{"compound": "ordered Hf0.5Zr0.25Ti0.25O2", "space_group": "P-42m, No. 111", "system": "-0.75% biaxial strain parallel to (001)", "method": "PBEsol", "min. optical phonon freq. at Γ (imag. as negative) [cm-1]": 100.1}
{"compound": "CuMo9Ti2", "space_group": "C2/m, No. 12", "method": "SevenNet-0 (machine-learned potential)", "B_0 [GPa]": 216}
{"compound": "Sn2HfGeN4", "space_group": "Cm", "method": "PBE", "unit cell dimension a [Å]": 9.531, "b lattice parameter [Å]": 5.898, "c lattice constant [Å]": 5.336, "crystallographic density D_x [g/cm3]": 7.148, "average nearest-neighbor distance ⟨d_NN⟩ [Å]": 1.998, "conventional unit-cell parameter β [deg]": 122.5}
{"compound": "La4P2O3", "space_group": "P-6m2, No. 187", "method": "SevenNet-0+D3(BJ) (machine-learned potential)", "E_f [eV/atom]": -2.5}
{"compound": "berndtite (SnS2)", "space_group": "P-3m1, No. 164", "method": "PBE+D3(BJ)", "volume per atom [Å3/atom]": 23}
{"compound": "HfSSe", "space_group": "P3m1, No. 156", "system": "P3m1 configuration, 50% heteroatomic pairs", "method": "PBE+D3(BJ)", "volume per atom [Å3/atom]": 23}
{"compound": "TaScBa2O6", "space_group": "Pmm2, No. 25", "system": "ε_[100] = +3%, uniaxial", "method": "PBEsol", "remark": "doubtful", "m_e* [m_e]": 0.45}
{"compound": "Sn2KRbO3", "space_group": "R-3m, No. 166", "system": "+1% biaxial strain parallel to (0001)", "method": "SevenNet-0+D3(BJ) (machine-learned potential)", "min. optical phonon freq. at Γ (imag. as negative) [cm-1]": 25.59}
{"compound": "rhombohedral FeF3", "method": "PBE", "volume per atom [Å3/atom]": 14, "experiment": "volume 12.98 Å³/atom (diffraction)"}
{"compound": "Co2Na2C2O7", "space_group": "Cc, No. 9", "method": "PBE+U", "E_f [eV/atom]": -1.8}
{"compound": "β-Sn", "system": "+1% biaxial strain parallel to (001)", "method": "PBEsol", "computed bandgap [eV]": 0.0, "experiment": "unstrained Sn (I41/amd): band gap 0 eV (a metal, no gap)"}
{"compound": "ordered Cd0.5Zn0.5O", "space_group": "P3m1, No. 156", "system": "-0.5% biaxial strain parallel to (0001)", "method": "HSE06", "computed bandgap [eV]": 0.9}
{"compound": "Cd7SSe6", "space_group": "Imm2, No. 44", "method": "PBEsol", "computed minimum vertical band gap [eV]": 0.506}
{"compound": "Ga3PAs2", "space_group": "Cm, No. 8", "system": "ε_[001] = +1.2%, uniaxial", "method": "HSE06@PBE", "computed minimum vertical band gap [eV]": 1.236}
{"compound": "rock-salt LiI", "method": "GLLB-SC", "remark": "doubtful", "m_e* [m_e]": 0.30}
{"compound": "GaCrO3", "space_group": "R32, No. 155", "system": "+1.5% biaxial strain parallel to (0001)", "method": "PBEsol", "lattice strain Δd/d_0 of the (0001) planes [%]": -1.509}